When CsNaBr2 (P4/nmm, #129) (+0.75% equibiaxial strain in (001)) is calculated with N12-SX, the calculated E_gap is 5.0 eV.
In experiments on unstrained Bi2Se3 (tetradymite, R-3m), the band gap is 0.27 eV (298 K). We ran PBEsol+D3(BJ) on orthorhombic Bi2Se3 (Pnma, #62) (+1.5% equibiaxial strain in (001)) and found that its calculated min. direct gap is 0.876 eV.
When TaVNi4 (Pmmn, #59) is calculated with PBEsol, the formation enthalpy is -0.3 eV atom⁻¹.
We ran GLLB-SC on InS (P63/mmc, #194) (at a pressure of 8 GPa) and found that its hole effective mass (harmonic mean over directions) is 0.364 m0.
When Sc6C (P-31m, #162) is calculated with r2SCAN+SOC, the density of states within about 0.2 eV of the Fermi energy is 1.583 states/eV per atom.
Measurements on unstrained LuVO4 (I41/amd) find a band gap of 3.76 eV (optical absorption). When zircon-type LuVO4 (uniaxial [110] strain of -0.5%) is calculated with HSE06, the calculated E_gap is 4.4 eV.
We ran GLLB-SC on C3ClN (P21/m) (at 3 GPa) and found that its hole effective mass (harmonic mean over directions) is 1.315 m0.
We ran HSE06 on MgGa2S4 (R3m, #160) and found that its formation enthalpy is -0.9 eV atom⁻¹.
We ran BEEF-vdW on beta1-K2UF6 and found that its formation enthalpy is -3.5 eV atom⁻¹.
We ran HSE03 on KNiCl3 (Pm-3m, #221) (with the lattice vectors of KHgCl3) and found that its magnetic moment per atom is 0.4 Bohr magnetons per atom.
When Zr2OsCo (R-3m, #166) is calculated with HSE06 (remark: not the ground state), the magnetic moment per atom is 0.0 Bohr magnetons per atom.
We ran vdW-DF3-opt1 on In6AlSb7 (R3) and found that its formation enthalpy is -0.1 eV atom⁻¹.
We ran MS2 on Al3B3P4As2 (P3m1, #156) and found that its average volume per atom is 17 Å³ per atom.
We ran RPA@r2SCAN on Li2SnF6 (R3, #146) (remark: doubtful: it includes the strain energy of another functional's geometry) and found that its formation enthalpy is -2.9 eV atom⁻¹.
When CaLuSeS (P4mm) is calculated with r2SCAN, the formation enthalpy is -2.1 eV atom⁻¹.
When Cu2ZnTiS4 (I-4) is calculated with HSE06, the CBM effective mass is 0.76 m0.
We ran LDA on Sn2PN3 (P21, #4) and found that its formation enthalpy is 0.2 eV atom⁻¹.
We ran r2SCAN on hexagonal Ta2N (P-31m, #162) (uniaxial [1-100] strain of -1.2%) and found that its density of states within about 0.2 eV of the Fermi energy is 0.328 states/eV per atom, its strain energy Es is 2.136 meV/atom and its uniaxial stress σ (positive in tension) is -4.320 GPa.
When CaS2C2O6F6 (R-3, #148) is calculated with TASK, the calculated E_gap is 9.2 eV.
When SrCuMnGe2 (I-4m2, #119) is calculated with SCAN, the density of states within about 0.2 eV of the Fermi energy is 0.317 states/eV per atom, the spin polarization near the Fermi level is 10.37 % and the max. atomic spin moment ms is 3.641 Bohr magnetons.
When LiBSe2 (I-42d) (-1.5% uniaxial strain along [001], other dimensions held) is calculated with rSCAN, the CBM effective mass is 0.40 m0.
When Ta2VO6 (P42/mnm, #136) (+2% equibiaxial strain in (100)) is calculated with r2SCAN (remark: not the ground state), the magnetic moment per atom is 0.3 Bohr magnetons per atom.
When Ti2Fe2Rh2AlGa (P-4m2, #115) is calculated with PBEsol, the K0 is 217 GPa.
We ran r2SCAN on PtI2Br (C2/c) (-2% biaxial strain in the (001) plane) and found that its strain energy Es is 2.307 meV/atom and its avg. in-plane stress (+ = tension) is -0.562 GPa.